First-principles data

cubic strontium stannate (Pm-3m, #221), at 3 GPa by PET-OMAD-S+D3(BJ) (machine-learned potential) -> V/N 13 Å³ per atom; vs observed: SrSnO3 (Pnma) at ambient pressure: volume = 13.07 Å³/atom (diffraction)